TiCoNiSi₆(100) (I4mm) (slab thickness = 5.4 Å) was studied in DFT (LDA), where its ⟨dNN⟩ equals 2.306 Å, its slab thickness between the outermost nuclei equals 4.114 Å and its shortest interatomic distance d_min equals 2.219 Å.
Within PET-OMat-S+D3(BJ) (machine-learned potential), a sheet of InGaSe₂ (Cm) (2-layer-thick film) is found to have an energy of cleavage of 0.31 J/m^2.
Within DFT-PBEsol, rutile GeO₂(001) (slab thickness = 7.3 Å) (remark: doubtful: it includes the strain energy of another functional's geometry) is found to have a surface energy γ of 2.47 J/m^2.
A sheet of MoSSe (Cm) (3-layer-thick film) was studied in PBE+D3(BJ), where its ⟨dNN⟩ equals 2.440 Å, its vertical distance between the top and bottom atoms equals 15.83 Å and its mean interlayer spacing ⟨d⟩ equals 6.226 Å.
Within DFT-PBEsol, PbCl2-type ThS₂(001) (Pnma) (slab thickness = 8.6 Å) is found to have an EA of 3.88 eV.
NaFeO₂(112̄0) (R3̄m) (slab thickness = 5.7 Å) was studied in WC, where its D(E) averaged from about 0.2 eV below to about 0.2 eV above EF equals 0.652 states/eV per atom, its spin polarization near EF equals -4.96 % and its maximum site-projected spin moment equals 3.151 μ_B.
Ge₈S₄Te₃Se (Cm) was studied in revPBE, where its average electron effective mass equals 0.33 m_e.
Within DFT-PBEsol, IrRh2Sn (I4/mmm) (remark: doubtful) is found to have a D(E) averaged from about 0.4 eV below to about 0.4 eV above EF of 0.985 states/eV per atom.
TiGeSi(001) (C2/c) (slab thickness = 4.4 Å) was studied in RPBE (remark: doubtful: it includes the strain energy of another functional's geometry), where its surface energy γ equals 1.35 J/m^2.
Within DFT-PBE, GeSiO₄(001) (P2₁/c) (slab thickness = 7.0 Å) is found to have a computed min. direct gap of 2.925 eV.
Within DFT (LDA), a sheet of InSe (R3m) (1L) (remark: doubtful: it includes the strain energy of another functional's geometry) is found to have a ΔEf of -0.43 eV atom⁻¹.
The (110) surface of Sn7S2Se5 (C2/m) (8.1 Å film) was studied in HSE06@PBE, where its EA equals 3.80 eV.
Within DFT-PBE, TiGeSb (P4/nmm) is found to have a D(E) averaged from about 0.4 eV below to about 0.4 eV above EF of 0.449 states/eV per atom.
Within PBE+D3(BJ), a sheet of 3R-NbSe₂ (4-layer-thick film) (remark: doubtful: the result may have an error that comes from the set-up or the analysis) is found to have a WF of 5.55 eV. As measured, NbSe2 (P63/mmc) has a work function of 5.9 eV.
Within DFT-PBE, YLuO₃ (R3c) (remark: doubtful: it includes the strain energy of another functional's geometry) is found to have a ΔEf of -3.52 eV atom⁻¹.
A neutral O-site vacancy (VO) (site 2 of 4) in Si₃GeO₈ (C2) (24-atom simulation cell) was studied in HSE06@PBE, where its computed largest Eg near the Fermi energy equals 5.911 eV and its computed electronic gap between occupied and empty levels equals 5.911 eV.
A neutral Ga-on-In antisite defect (GaIn) in InGaAlSb₃ (Imm2) (30-atom simulation cell) was studied in DFT-PBEsol, where its average outward displacement of the defect's nearest neighbors equals -0.131 Å and its displacement d_max of the most displaced host atom equals 0.137 Å.
Within DFT-PBE, SiO₂ (Cc) is found to have a computed bandgap energy of 5.60 eV. When SiO2 (phase not stated) is measured, the band gap is 9.0 eV (300 K).
Within DFT-PBE, a sheet of VMn3O8 (R-3m) (1 layer) is found to have a WF of 6.68 eV.
Within DFT (LDA), a neutral Bi vacancy in In2Bi (P63/mmc) (36-atom cell) is found to have a D(E) averaged from about 0.4 eV below to about 0.4 eV above EF of 0.481 states/eV per atom.
TiO2 (Pnma) was studied in DFT-PBEsol, where its a-axis lattice constant equals 5.916 Å, its lattice parameter b equals 3.721 Å, its lattice constant c equals 8.999 Å, its crystallographic density Dx equals 2.678 g/cm^3, its ⟨dNN⟩ equals 1.823 Å and its shortest interatomic distance d_min equals 1.768 Å. Experiment gives TiO2 (rutile, P42/mnm) a density of 4.2 g/cm³ (specific gravity).
Within DFT-PBE, a neutral Cr-on-Fe antisite defect (CrFe) in CrFeO₃ (R3̄) (40-atom simulation cell) is found to have an average outward displacement of the defect's nearest neighbors of -0.045 Å and a displacement d_max of the most displaced host atom of 0.067 Å.
Within DFT (LDA), NaN₃(100) (C2/m) (slab thickness = 8.9 Å) is found to have a VBM depth below vacuum of 5.78 eV.
Within DFT-r2SCAN, a (0001) film of Ba₃GaN₃ (film thickness ~8 Å, plane indexed on the ordered lattice, Sc replacing the outermost Ga atoms) is found to have an EA of 1.80 eV.